First-principles data

formula  space group  system  measured  method  remark  result
SrCaTi2O6  No. 63  +2% biaxial strain parallel to (001)  -  PBEsol  doubtful  CBM effective mass 0.68 m₀
GeHf5N8  No. 6  -  -  PBEsol  -  softest optical mode frequency at q = 0 (negative if unstable) 72.25 1/cm; direction-averaged optical dielectric constant 6.660; isotropically averaged refractive index n(λ → ∞) 2.581
Ti2SiGe3  No. 5  [001] axis strained uniaxially by -1%  -  r²SCAN  -  a 4.974 Å; lattice parameter b 8.539 Å; cell parameter along the c axis 4.956 Å; ρ_calc 6.186 g/cm^3; average nearest-neighbor distance ⟨dNN⟩ 2.579 Å; shortest Ge–neighbor distance in the first coordination shell 2.577 Å
zincblende CdS  No. 216  -  formation enthalpy -148 kJ/mol (give or take 0.022, at 298 K, by oxide melt solution calorimetry)  PET-OMat-S (machine-learned potential)  -  heat of formation -0.65 eV/atom
Sn9Si3O16  No. 21  +1.5% biaxial strain parallel to (001)  -  r2SCAN+rVV10  -  theoretical band gap Eg 1.74 eV
FeCo2Si  No. 225  +0.5% biaxial strain parallel to (001)  -  MACE-MPA-0 (machine-learned potential)  -  E_strain 0.286 meV per atom; avg. in-plane stress (+ = tension) 0.850 GPa
MgZnHgTe3  No. 21  -  -  LDA  doubtful: it includes the strain energy of another functional's geometry  total energy with respect to the Imm2-ordered phase -0.657 meV per atom
TiTaAl4  No. 38  +2% biaxial strain parallel to (010)  -  PET-OMAD-S (machine-learned potential)  -  E_strain 8.547 meV per atom; avg. in-plane stress (+ = tension) 4.317 GPa